Simulation summary

At the DFT (PBE) level, tetragonal CoAl3 (P4/mmm) shows a D(E) averaged from about 0.2 eV below to about 0.2 eV above E_F of 0.454 states/eV per atom, a Hill shear modulus of 28.16 GPa, a polycrystalline Young's modulus (Hill) of 77.60 GPa, a C11 of 210.8 GPa, a C12 of 70.87 GPa and a C13 of 63.91 GPa.

According to DFT (PBEsol), rhombohedral LiFe6Ga4 (R-3m) (-3% biaxial strain in the (0001) plane) has a strain component in the direction normal to (0001) of 1.254 %.

According to vdW-DF-C09, orthorhombic KLaTi2O6 (Amm2) (-2% biaxial strain in the (001) plane) has a strain energy E_s of 12.10 meV atom⁻¹ and an average in-plane stress (tensile positive) of -8.539 GPa.

According to PET-OMAD-S (machine-learned potential), monoclinic Ga2Al2N3As (Pm) (-2% uniaxial strain along [100]) has a strain energy E_s of 3.437 meV atom⁻¹ and a tension-positive uniaxial stress of -4.148 GPa.

At the HSE06 hybrid DFT level, Pb2ZrHfO6 (Cm) shows a calculated E_g^dir of 4.131 eV.

According to Stillinger-Weber (force field), trigonal ordered HgS0.5Se0.5 (P3m1) (+0.5% uniaxial strain along [0001]) has a volume per atom of 26.6 Å^3/atom.

According to r2SCAN+rVV10, trigonal Al2Ge2O5 (P-3m1) has a ΔH_f of -1.87 eV atom⁻¹.

At the rSCAN level, CaB2SnO6 (R-3) (at 12 GPa) shows a m_h* (harmonic average over directions) of 2.370 m_0.

At the PET-OMat-S (machine-learned potential) level, trigonal ordered NbMo0.5W0.5Fe4 (P3m1) (remark: without LO-TO splitting) shows a highest Γ-point phonon frequency of 353 1/cm.

According to DFT (PBEsol), cubic ordered SrZr0.5Ti0.5O3 (Fm-3m) (remark: without LO-TO splitting) has a highest Γ-point phonon frequency of 844 1/cm.

At the rVV10 level, h-boron nitride (-2% biaxial strain in the (0001) plane) (remark: doubtful) shows a m_h* (harmonic average over directions) of 0.935 m_0.

At the MACE-MPA-0 (machine-learned potential) level, Zn4SeTe3 (P-4m2) shows a volume per atom of 28.3 Å^3/atom.

According to HSE06@PBE, a freestanding sheet of dibismuth triselenide has a calculated energy gap of 1.39 eV.

At the MACE-MPA-0 (machine-learned potential) level, hexagonal tin(IV) oxide (P6_222) shows a ΔH_f of -1.44 eV atom⁻¹. When SnO2 (tetragonal, P42/mnm) is measured, the formation enthalpy is -2.006 eV/atom (298 K).

According to DFT (PBE), HfZr2CN2 (C2/c) has a D(E) averaged from about 0.4 eV below to about 0.4 eV above E_F of 0.275 states/eV per atom and a relative energy E_rel (reference: Imm2 ordering) of -1.380 meV atom⁻¹.

According to DFT (PBE), orthorhombic YScGaN3 (Cmmm) (on the lattice of YScInN3) has a calculated energy gap of 0.63 eV.

At the rSCAN level, ZrTaPtZn (P4mm) shows a D(E) averaged from about 0.2 eV below to about 0.2 eV above E_F of 0.853 states/eV per atom and a mean Fermi speed of 4.097 10⁵ m/s.

According to DFT-LDA, fcc nickel has a D(E) averaged from about 0.2 eV below to about 0.2 eV above E_F of 1.602 states/eV per atom, a mean Fermi speed of 2.987 10⁵ m/s, a DOS spin polarization near E_F of -79.76 %, a Hill shear modulus of 113.2 GPa, a polycrystalline Young's modulus (Hill) of 296.4 GPa and a C11 of 352.1 GPa. As measured, it has a shear modulus of 73 GPa, a Young's modulus of 210 GPa (fcc) and a C11 of 251 GPa (298 K).

According to PET-MAD-S 1.6+D3(BJ) (machine-learned potential), trigonal ordered In0.5Ga0.5As (P3m1) (remark: without LO-TO splitting) has a highest Γ-point phonon frequency of 247 1/cm.

According to rev-vdW-DF2, trigonal ZrPtS4 (P-3m1) (remark: doubtful) has a m_h* (harmonic average over directions) of 0.887 m_0.

At the DFT (PBE) level, cubic Sr4P3 (I-43d) (remark: doubtful) shows a D(E) averaged from about 0.4 eV below to about 0.4 eV above E_F of 0.622 states/eV per atom.

According to DFT (PBEsol), rhombohedral ordered Hg0.5Mg0.5O (R3m) has a minimum optical phonon frequency ω_min at the Γ point (imaginary modes negative) of 35.80 1/cm.

According to DFT-LDA, cubic MoIrSi (F-43m) (remark: without LO-TO splitting) has a highest Γ-point phonon frequency of 298 1/cm.

At the DFT (PBE) level, rhombohedral Ga2NAs (R3m) shows a volume per atom of 17.4 Å^3/atom.

According to MACE-MPA-0 (machine-learned potential), orthorhombic Cu12Sn3Sb (Pmm2) has a Hill shear modulus of 30.78 GPa, a polycrystalline Young's modulus (Hill) of 84.03 GPa, a Hill-averaged Poisson ratio of 0.365, a polycrystalline longitudinal elastic wave velocity v_l of 4.045 km s⁻¹, a shear sound speed (polycrystalline) of 1.864 km s⁻¹ and a θ_D^el of 256.2 K.

At the DFT (PBEsol) level, CaCdAsI (Pmm2) shows a calculated energy gap of 1.01 eV.

At the HSE03 level, trigonal AuCrTe2 (P-3m1) shows a largest on-site spin moment of 3.658 μ_B.

According to DFT (PBEsol), monoclinic CrMoAl8 (C2/m) has a D(E) averaged from about 0.2 eV below to about 0.2 eV above E_F of 0.413 states/eV per atom, a DOS spin polarization near E_F of -4.23 % and a largest on-site spin moment of 0.559 μ_B.

At the MACE-MPA-0+D3(BJ) (machine-learned potential) level, RbF (Fm-3m) shows a volume per atom of 22.4 Å^3/atom. Experimentally, RbF (Fm-3m) has a volume of 22.43 Å³/atom (diffraction).

At the r2SCAN+rVV10 level, AlB4N3As2 (Cm) shows a m_h* (harmonic average over directions) of 0.473 m_0.

At the r2SCAN meta-GGA level, a freestanding sheet of ordered ZrTa0.5Nb0.5S2Se2 (+0.75% biaxial strain in its plane) shows a mean distance to the closest neighbouring atom of 2.540 Å, a height difference Δz between the highest and lowest atoms of 3.091 Å, a shortest Se–neighbor distance in the first coordination shell of 2.604 Å and a maximum distance from Se to its first-shell neighbors of 2.706 Å.

At the GFN1-xTB (tight binding) level, trigonal ordered In0.75Ga0.25N (P3m1) shows a volume per atom of 16.1 Å^3/atom.